DFT results

Q: What does r2SCAN give for the (010) surface of intermetallic TiW (Cmme, no. 67) (6.8 Å slab)?
A: The computed band gap is 0.00 eV.

Q: What does PBEsol give for the (10-10) surface of intermetallic Sr<sub>2</sub>Ag<sub>6</sub>In (P-3m1, no. 164) (15.9 Å slab)?
A: The computed band gap is 0.00 eV.

Task: estimate the r2SCAN result for a (010)-cut slab of ordered GaP<sub>0.5</sub>Sb<sub>0.5</sub> (~7 Å thick ({11-20} of the parent hexagonal lattice)).
Answer: computed band gap 0.00 eV

Task: estimate the LDA result for the (100) surface of lanthanum vanadate (LaVO<sub>4</sub>) (P4/nbm, no. 125) (8.6 Å slab).
Answer: computed band gap 2.85 eV
In the lab, bulk LaVO4 (monoclinic monazite, P21/c) shows a band gap of 3.5 eV (powder).

Task: estimate the PBEsol result for a (010)-cut slab of intermetallic FePd<sub>5</sub> (t ≈ 11 Å, outermost Pd atoms replaced with Ni).
Answer: computed band gap 0.00 eV

Task: estimate the r2SCAN result for the (001) surface of lanthanum platinum germanide La<sub>3</sub>Pt<sub>4</sub>Ge<sub>2</sub> (C2/m, no. 12) (16.5 Å slab).
Answer: computed band gap 0.00 eV

Task: estimate the PBEsol+D3(BJ) result for the (010) surface of CaLaAgTe3 (P21/m) (10.8 Å film).
Answer: computed band gap 0.73 eV

Q: What does r2SCAN+rVV10 give for orthorhombic-II zirconia?
A: The computed band gap is 3.41 eV.
Measurements on ZrO2 (phase not stated) find a band gap of 5.8 eV.

Task: estimate the HSE06 result for the (110) surface of MnRh2Al (Fm-3m) (8.4 Å film).
Answer: computed band gap 0.00 eV

Q: What does HSE06 give for the magnesium cadmium zinc selenide MgCdZnSe<sub>3</sub> (P6<sub>3</sub>mc, no. 186)?
A: The computed band gap is 2.08 eV.

Q: What does rev-vdW-DF2 give for the (11-20) surface of Al<sub>3</sub>As<sub>2</sub>InP<sub>2</sub> (R3m, no. 160) (6.0 Å slab)?
A: The computed band gap is 0.55 eV.

Q: What does HSE06 give for the (010) surface of Ag<sub>2</sub>AsS<sub>3</sub> (Imm2, no. 44) (22.8 Å slab)?
A: The computed band gap is 0.00 eV.

Q: What does SCAN0 give for Na2C2PN (Pmm2)?
A: The computed band gap is 4.30 eV.

Q: What does HSE12s give for CdGa<sub>4</sub>P<sub>4</sub>Se (Cm, no. 8)?
A: The computed band gap is 2.20 eV.

Q: What does HSE06 give for MgRh3In2 (P-3m1)?
A: The computed band gap is 0.00 eV.

Task: estimate the HSE06 result for a (001)-cut slab of intermetallic SrPd<sub>4</sub>Bi<sub>2</sub> (≈11-Å-thick layer with the outermost Bi substituted by Sb, indices in the ordered crystal's lattice basis).
Answer: computed band gap 0.00 eV

Q: What does HSEsol give for the (11-20) surface of tantalum titanium carbide TaTi<sub>2</sub>C<sub>3</sub> (P-3m1, no. 164) (9.2 Å slab)?
A: The computed band gap is 0.00 eV.

Q: What does HISS give for cerium copper silicide (CeCu₂Si₂) (I4/mmm)?
A: The computed band gap is 0.00 eV.
When it is measured, the band gap is 0 eV (a metal, no gap).

Q: What does HSE06 give for the (10-10) surface of lanthanum scandium nickel phosphide LaScNiP<sub>2</sub> (P6<sub>3</sub>mc, no. 186) (3.5 Å slab)?
A: The computed band gap is 0.40 eV.

Task: estimate the HISS result for the (010) surface of thorium zirconium titanium oxide ThZrTiO<sub>6</sub> (Cm, no. 8) (3.9 Å slab).
Answer: computed band gap 6.22 eV

Q: What does PBEsol give for the (100) surface of intermetallic Ag<sub>4</sub>Cu<sub>3</sub> (I4mm, no. 107) (4.2 Å slab)?
A: The computed band gap is 0.00 eV.

Task: estimate the vdW-DF3-opt1 result for a (010)-cut slab of strontium zinc oxide Sr<sub>2</sub>Zn<sub>3</sub>O<sub>5</sub> (≈8-Å-thick layer with the outermost Zn substituted by Hg, indices in the ordered crystal's lattice basis).
Answer: computed band gap 0.66 eV

Task: estimate the LDA result for the (010) surface of chromium diarsenide (CrAs<sub>2</sub>) (Cmc2<sub>1</sub>, no. 36) (5.7 Å slab).
Answer: computed band gap 0.00 eV

Task: estimate the HISS result for the (100) surface of intermetallic CrCu<sub>8</sub> (I4/mmm, no. 139) (7.6 Å slab).
Answer: computed band gap 0.00 eV

Task: estimate the TASK result for BLaS<sub>3</sub> (P2<sub>1</sub>/m, no. 11).
Answer: computed band gap 2.32 eV
Measurements on BLaS3 (Pna21) find a band gap of 2.9 eV (powder, diffuse reflectance).

Q: What does HISS give for the (100) surface of barium zinc titanium selenide BaZnTiSe<sub>4</sub> (P4/nbm, no. 125) (16.3 Å slab)?
A: The computed band gap is 3.01 eV.

Q: What does HSE06 give for the (010) surface of intermetallic TiNbMoCo (Imm2, no. 44) (4.3 Å slab)?
A: The computed band gap is 0.00 eV.

Task: estimate the DSH result for Br<sub>2</sub>GeN<sub>6</sub>Pb (Pm, no. 6).
Answer: computed band gap 3.71 eV

Task: estimate the r2SCAN result for the (110) surface of HNSr (Cmcm, no. 63) (12.0 Å slab).
Answer: computed band gap 1.51 eV

Q: What does r2SCAN+rVV10 give for the (110) surface of intermetallic TiRuRhAl (F-43m, no. 216) (8.5 Å slab)?
A: The computed band gap is 0.00 eV.

Q: What does HISS+SOC give for the (110) surface of ruthenium osmium telluride RuOsTe<sub>4</sub> (P2/m, no. 10) (12.8 Å slab)?
A: The computed band gap is 1.40 eV.

Q: What does HISS give for the (001) surface of SrAg2Te2 (C2/c) (13.5 Å film)?
A: The computed band gap is 1.97 eV.